First-principles data

Compound & Space group & Case & Theory & Remark & Result & observed \\
\hline
tetragonal RuFe2Pt & P4/mmm, tetragonal & - & DFT-PBE & not the ground state; doubtful: it relaxed to a cell whose proportions differ from the given one's by over 8% & density of states N(E) averaged over approximately EF ± 0.2 eV 1.621 states/eV per atom; average Fermi velocity 2.078 10⁵ m/s; spin polarization near the Fermi level -22.30 %; maximum site-projected spin moment 2.923 μB & - \\
ZrTiO4 & I-4m2 & - & MACE-MPA-0+D3(BJ) (machine-learned potential) & without LO-TO splitting & highest Γ-point phonon frequency 615 cm⁻¹ & ZrTiO4 (alloy, Pbcn): highest zone-centre phonon 799 cm⁻¹ (Raman spectroscopy) \\
TiGeO4 & Pmmm & +2% uniaxial strain along [100] & rigid-ion Morse (force field) & - & volume per atom 10 Å³/atom & - \\
hexagonal Ti7Nb2 & P-6m2, hexagonal & +1.6% uniaxial strain along [0001], other dimensions held & DFT-PBE & - & mean nearest-neighbor separation 2.727 angstrom; minimum first-shell coordination distance d_min of Ti 2.676 angstrom; maximum first-shell bond length around titanium 3.040 angstrom & - \\
rhombohedral PbSi4C3Ge2 & R3m, rhombohedral & - & rev-vdW-DF2 & - & volume per atom 15 Å³/atom & - \\
hexagonal TaNb3N4 & P-6m2, hexagonal & -1.5% uniaxial strain along [0001] & DFT-PBEsol & - & computed band-gap energy 0.0 eV & - \\
wurtzite boron phosphide & - & - & DFT (LDA) & - & computed band-gap energy 1.0 eV & BP (zinc blende, F-43m): band gap 2.0 eV \\
CsCl-type MgLa & - & - & DFT-PBEsol & without LO-TO splitting & highest Γ-point phonon frequency 204 cm⁻¹ & - \\
rhombohedral Nb3N2 & R-3m, rhombohedral & +3% biaxial strain in the (0001) plane & PET-MAD-S 1.6 (machine-learned potential) & - & volume per atom 13 Å³/atom & - \\
body-centered cubic palladium & - & - & LAK & - & volume per atom 16 Å³/atom & Pd (Fm-3m): volume 14.71 Å³/atom (diffraction) \\
orthorhombic Nb2AsP & Imm2, orthorhombic & +4.5% shear strain between [010] and [100] & DFT-PBEsol & - & strain-induced change in total energy 19.78 meV atom⁻¹; stress in shear 8.585 GPa & - \\
hexagonal MnGa2SiO6 & P-6m2, hexagonal & at 9 GPa & DFT-PBEsol & - & volume per atom 10 Å³/atom & - \\
triclinic Sr4CrMo2O12 & P1, triclinic & - & PBE+U & - & volume per atom 14 Å³/atom & - \\
Nb2CoFeS2 & Pm & - & DFT-PBE & - & mass per unit volume 6.724 g cm⁻³; mean nearest-neighbor separation 2.351 angstrom; cell length a 4.944 angstrom; unit-cell parameter b 3.295 angstrom; c lattice constant 5.949 angstrom; conventional-cell β 111.7 degrees & - \\
monoclinic In2SbAs & Cm, monoclinic & Cm order & DFT-PBEsol & - & computed band-gap energy 0.0 eV & InAs0.50Sb0.50 (alloy, zinc blende, F-43m): band gap 0.11 eV (film, 5 K, magneto-infrared transmission) \\
CrTi4NbN6 & P-3m1 & +1% uniaxial strain along [0001] & DFT-PBEsol & - & cell length a 2.979 angstrom; c lattice constant 14.66 angstrom; mass per unit volume 6.195 g cm⁻³; mean nearest-neighbor separation 2.096 angstrom; minimum first-shell coordination distance d_min of Cr 2.052 angstrom; maximum first-shell bond length around chromium 2.052 angstrom & - \\
trigonal In3GaSe4 & P3m1, trigonal & -2% biaxial strain in the (0001) plane & HSE06@PBE & - & computed band-gap energy 1.4 eV & - \\
rhombohedral TaWMoN3 & R3, rhombohedral & -0.75% biaxial strain in the (0001) plane & optB88-vdW & - & density of states N(E) averaged over approximately EF ± 0.2 eV 0.504 states/eV per atom; strain-induced change in total energy 2.535 meV atom⁻¹; mean in-plane normal stress in the tension-positive convention -5.127 GPa & - \\
Ge2PBr & - & nanosheet, -1.2% biaxial strain in its plane & DFT-HSE06 & - & computed band-gap energy 1.7 eV & - \\
AuLi5Cl6 & R3 & - & PBE0@PBE & - & computed Eg (direct) 4.739 eV & - \\
orthorhombic TaTiSiGe & Pmm2, orthorhombic & - & DFT-PBEsol & - & ΔEf -0.4 eV per atom & - \\
tetragonal YInGa2N4 & I-4, tetragonal & - & PET-OMat-S+D3(BJ) (machine-learned potential) & - & bulk modulus K 140 GPa & - \\
tetragonal YLi2B2C & I4/mmm, tetragonal & - & PET-OMat-S (machine-learned potential) & without LO-TO splitting & highest Γ-point phonon frequency 1373 cm⁻¹ & - \\
MgZn2O3 & P3m1 & - & DFT-PBEsol & - & lowest zone-centre optic mode frequency (negative when imaginary) 82.94 cm⁻¹ & - \\
cubic NiCu & Pm-3m, cubic & - & DFT-PBEsol & - & ΔEf 0.1 eV per atom & - \\
monoclinic TaNbO5 & Pm, monoclinic & -1.5% uniaxial strain along [100] & DFT-PBE & - & strain-induced change in total energy 2.394 meV atom⁻¹; axial stress under uniaxial loading (tensile positive) -3.448 GPa & - \\
monoclinic Al4PAs3 & Cm, monoclinic & on the lattice of Ga4PAs3 & HSE06+D3(BJ) & - & computed Eg (direct) 2.472 eV & - \\
orthorhombic Ti2NbVSi8 & Pmm2, orthorhombic & - & PET-OMat-S (machine-learned potential) & - & volume per atom 14 Å³/atom & - \\
cubic Zn4TeSe3 & P-43m, cubic & - & Stillinger-Weber (force field) & - & longitudinal wave velocity of the polycrystalline aggregate 4.658 km s⁻¹; transverse wave speed cT in a polycrystalline solid 2.479 km s⁻¹; ΘD (elastic) 284.7 K & - \\
MgZn4O5 & R3m & -2.25% biaxial strain in the (0001) plane, other dimensions held & rigid-ion Morse (force field) & - & strain-induced change in total energy 13.10 meV atom⁻¹; mean in-plane normal stress in the tension-positive convention -8.369 GPa & - \\
tetragonal Fe2PCl & P4mm, tetragonal & +1% uniaxial strain along [110] & r²SCAN+rVV10 & - & magnetic moment 1.3 μ_B/atom & - \\
SiGe & Imm2 & - & DFT (LDA) & - & volume per atom 21 Å³/atom & - \\